First-principles data

formula & space group & case & method & remark & cell volume per atom [Å^3/atom] & experimental value \\
\hline
KTiPI & R3m, no. 160 & - & MACE-MPA-0 (machine-learned potential) & - & 28 & - \\
Hf3Nb2C5 & R-3m & at 5 GPa & PET-OMAD-S (machine-learned potential) & - & 11 & - \\
Pt$_{3}$NiGe$_{2}$Si$_{2}$ & Pm, no. 6 & -2.4% [001] uniaxial strain & DFT (PBEsol) & - & 15 & - \\
B2 MgAg & Pm$\bar{3}$m, no. 221 & - & PET-MAD-S 1.6 (machine-learned potential) & - & 18 & volume 17.64 Å³/atom (diffraction) \\
Fe$_{3}$Ni$_{2}$ & P4/mmm, no. 123 & under biaxial strain of +2.4% in the (001) plane & DFT (PBE) & - & 12 & - \\
CrHfC$_{2}$ & R$\bar{3}$m, no. 166 & - & DFT (PBE) & doubtful & 10 & - \\
stannite-type Cu$_{2}$HgGeS$_{4}$ & - & - & SevenNet-l3i5 (machine-learned potential) & - & 20 & volume 19.84 Å³/atom (diffraction) \\
CDA (CsH$_{2}$AsO$_{4}$) & P2$_{1}$/m, no. 11 & +0.5% [100] uniaxial strain & MACE-MPA-0 (machine-learned potential) & - & 17 & unstrained CsH2AsO4 (Fdd2): volume 15.72 Å³/atom (diffraction) \\
SiGe & P-3m1 & -4.5% uniaxial strain along [0001] & Tersoff (force field) & - & 21 & - \\
Cd$_{6}$S$_{3}$Se$_{2}$Te & P3m1, no. 156 & - & rev-vdW-DF2 & - & 29 & - \\
WTiLi$_{2}$F$_{12}$ & R$\bar{3}$m, rhombohedral & - & PBE+D3(BJ) & - & 16 & - \\
tantalum monocarbide (TaC) & P6$_{3}$/mmc, no. 194 & - & DFT (PBEsol) & - & 13 & TaC (Fm-3m): volume 11.04 Å³/atom (diffraction) \\